Volume: calculated and measured

SrSn4 (Cmcm): calculated: PET-MAD-S 1.6 (machine-learned potential) 29.03 Å³/atom; DFT-PBEsol 27.84 Å³/atom; DFT-r2SCAN 29 Å³/atom; DFT-PBE 29.57 Å³/atom; MACE-MPA-0 (machine-learned potential) 29.34 Å³/atom | expt.: 28.32 Å³/atom (293 K, diffraction)
CaCu5-type SrCu5 (P6/mmm): calculated: DFT-PBEsol 15.32 Å³/atom; DFT (LDA) 14.8 Å³/atom; DFT-r2SCAN 15.67 Å³/atom; AM05 15.35 Å³/atom; DFT-PBE 16.36 Å³/atom | expt.: 16.21 Å³/atom (diffraction)
Ti7Cl16 (Pnnm): calculated: r²SCAN+rVV10 20.83 Å³/atom | expt.: 21.57 Å³/atom (diffraction)
C3H9F6N3O2V2 (P2221): calculated: r²SCAN+U+rVV10 9.82 Å³/atom | expt.: 10.21 Å³/atom (93 K, diffraction)
Na2HfSi2O7 (P-1): calculated: r²SCAN+rVV10 12.11 Å³/atom; the RPA on the volume (on PBEsol's orbitals) 12.39 Å³/atom; DFT-r2SCAN 12.37 Å³/atom | expt.: 12.39 Å³/atom (293 K, diffraction)
YbMnGe (P-62m): calculated: DFT-r2SCAN 19.9 Å³/atom | expt.: 19.18 Å³/atom (diffraction)
Sr3ZnRhO6 (R-3c): calculated: DFT-r2SCAN 13.43 Å³/atom | expt.: 13.48 Å³/atom (diffraction)
C10H9BrRu (P21/m): calculated: r²SCAN+rVV10 10.14 Å³/atom | expt.: 10.49 Å³/atom (100 K, diffraction)
C13H18N2O7 (P1): calculated: r²SCAN+rVV10 8.58 Å³/atom | expt.: 9.02 Å³/atom (diffraction)
C2H12F5N6Sb (C2/m): calculated: r²SCAN+rVV10 10.04 Å³/atom | expt.: 10.76 Å³/atom (295 K, diffraction)
Rb2CuBr2Cl2 (Cmce): calculated: DFT-r2SCAN 30.56 Å³/atom; PET-OMat-S (machine-learned potential) 32.12 Å³/atom; DFT-PBEsol 29.37 Å³/atom; r²SCAN+rVV10 29.41 Å³/atom; r²SCAN+U+rVV10 29.54 Å³/atom | expt.: 30.52 Å³/atom (diffraction)
2H-CuAlO2 (P63/mmc): calculated: vdW-DF 10.61 Å³/atom; DFT (LDA) 9.612 Å³/atom; DFT-PBE 10.26 Å³/atom; DFT-PBEsol 9.927 Å³/atom; DFT-HSE06 9.96 Å³/atom | expt.: 9.99 Å³/atom (diffraction)
C7H8BrCuNO (P-1): calculated: r²SCAN+rVV10 10.17 Å³/atom | expt.: 10.66 Å³/atom (150 K, diffraction)
C10H9ClO3 (P-1): calculated: r²SCAN+rVV10 9.61 Å³/atom | expt.: 10.16 Å³/atom (173 K, diffraction)
delafossite PrCuO2: calculated: r²SCANh 17.63 Å³/atom; MACE-MPA-0 (machine-learned potential) 17.93 Å³/atom; DFT-HSE06 17.7 Å³/atom; DFT-r2SCAN 17.69 Å³/atom; DFT-PBE 17.35 Å³/atom | expt.: 17.34 Å³/atom (diffraction)
PbLa3I3 (I4132): calculated: DFT-r2SCAN 39.77 Å³/atom; r²SCAN+rVV10 38.66 Å³/atom | expt.: 37.55 Å³/atom (293 K, diffraction)